Calculated properties

Compound, Space group, Case, Method, Remark, Result, expt.
hexagonal close-packed sodium, -, -, WC, -, mean atomic volume 36.5 Å^3/atom, "volume = 37.81 Å³/atom (5 K, diffraction)"
Cs2Au2TiS4, No. 21, -, r2SCAN, -, hole conductivity effective mass (directional harmonic mean) 0.661 m_e; Γ-point frequency of the computational cell's topmost phonon branch 401.0 cm^-1, -
HP-clinoenstatite magnesium metasilicate, -, under biaxial strain of -0.75% in the (001) plane, HSE06, without LO-TO splitting, highest optical phonon frequency at Γ 1083 cm^-1, "unstrained MgSiO3 (R-3): highest zone-centre phonon = 802 cm⁻¹ (powder, 293 K, Raman spectroscopy)"
ZrMn2O6, P-31m, at 10 GPa, HSE06, not the ground state, a 4.785 Å; cell length c 4.477 Å; crystallographic density D_x 5.556 g cm⁻³; mean nearest-neighbour distance 1.882 Å; shortest bond length from Mn to its first coordination sphere 1.856 Å; longest center-to-vertex distance in the Mn coordination polyhedron 1.856 Å, -
Cd2YSi2, No. 139, -, PET-MAD-S 1.6 (machine-learned potential), -, heat of formation -0.22 eV per atom, -
Hf2GeN, No. 194, -, r2SCAN, -, a 3.244 Å; cell length c 13.32 Å; crystallographic density D_x 12.14 g cm⁻³; mean nearest-neighbour distance 2.389 Å; shortest bond length from Hf to its first coordination sphere 2.252 Å; longest center-to-vertex distance in the Hf coordination polyhedron 2.252 Å, -
ScTiS, P4/nmm, -, WC, -, net magnetic moment μ 0.16 μB per atom, -
CrAg3Te4, No. 215, -, TASK, -, DOS within ~0.2 eV of E_F 0.504 states/eV per atom; spin polarisation in the vicinity of the Fermi level 32.73 %; largest single-site spin moment (m_max) 3.299 Bohr magnetons, -
TaNb2AsSb2, Imm2, -, PBEsol, -, lowest zone-center optical phonon frequency (negative if imaginary) 38.10 cm^-1, -
vanadium ditelluride, No. 187, under biaxial strain of +1% in the (0001) plane, HSE06, -, net magnetic moment μ 0.33 μB per atom, -
HfRuCoSi, No. 216, -, MACE-MPA-0 (machine-learned potential), -, mean atomic volume 13.9 Å^3/atom, -
double perovskite barium magnesium tungstate, No. 225, -, rSCAN, -, electron band mass 1.15 m_e, -
AgCu2AlS4, No. 121, -, PBEsol, -, DOS within ~0.2 eV of E_F 0.716 states/eV per atom; modulus of rigidity (Hill average) 15.50 GPa; Hill-averaged Young's modulus 43.86 GPa; C11 95.30 GPa; C12 85.75 GPa; C13 77.77 GPa, -
MgSbO2F, No. 11, under uniaxial strain of -1% in the [001] direction, vdW-DF, -, mean atomic volume 15.0 Å^3/atom, -
K2TiCl2I4, No. 12, -, r2SCAN, -, hole conductivity effective mass (directional harmonic mean) 0.908 m_e, -
ordered HgS0.2Se0.2Te0.6, No. 160, under uniaxial strain of +1% in the [0001] direction, Stillinger-Weber (force field), -, lowest zone-center optical phonon frequency (negative if imaginary) 22.75 cm^-1, -
hexagonal titanium diboride, -, under uniaxial strain of -1.5% in the [11-20] direction, r2SCAN, -, mean atomic volume 8.4 Å^3/atom, unstrained TiB2 (P6/mmm): volume = 8.59 Å³/atom (diffraction)
Ba2LaTaO6, R-3, -, HSE06, -, heat of formation -3.19 eV per atom, -
Zr2CrFe3, R-3m, -, PBEsol, not the ground state, net magnetic moment μ 0.29 μB per atom, -
TaNbAu3, No. 63, -, r2SCAN-L, -, DOS within ~0.2 eV of E_F 0.675 states/eV per atom, -
La2NbAsO8, I-4m2, +1% biaxial strain in the (100) plane, PBEsol, without LO-TO splitting, highest optical phonon frequency at Γ 863 cm^-1, -
Al3Co2, No. 164, -, optB88-vdW, -, lowest zone-center optical phonon frequency (negative if imaginary) 192.9 cm^-1, -
BaSrBiSbO6, No. 8, -, PBEsol, -, heat of formation -2.10 eV per atom, -
ordered SrS0.5Te0.5, No. 166, -, r2SCAN, -, modulus of rigidity (Hill average) 27.56 GPa; Hill-averaged Young's modulus 67.88 GPa; C11 75.86 GPa; C12 22.40 GPa; C13 28.08 GPa, -
Ti2GaGe3, No. 38, "biaxially strained by +2.4% in the (001) plane, cell otherwise fixed", PET-OMAD-S (machine-learned potential), without LO-TO splitting, highest optical phonon frequency at Γ 255 cm^-1, -
Ca4La4IrRu, No. 139, under biaxial strain of +0.5% in the (001) plane, PBEsol, -, lowest zone-center optical phonon frequency (negative if imaginary) -36.09 cm^-1, -
ScNiAl, No. 189, -, HSE06, -, computed band gap E_g 0.00 eV, -
ordered CoNiAs0.25P0.75, No. 107, -, PBEsol, -, bulk elastic modulus 217 GPa, -
AlBN2, No. 156, under 2 GPa, PBEsol0, -, "computed direct gap E_g,dir 7.368 eV", -
InGa2AlSb4, C2/m, -, LDA, -, heat of formation 0.05 eV per atom, -
CsCl2, No. 139, under uniaxial strain of -1% in the [100] direction, TASK, -, "computed direct gap E_g,dir 2.883 eV", -
SrPt3Sn2, No. 191, -, PBEsol, -, mean atomic volume 20.7 Å^3/atom, -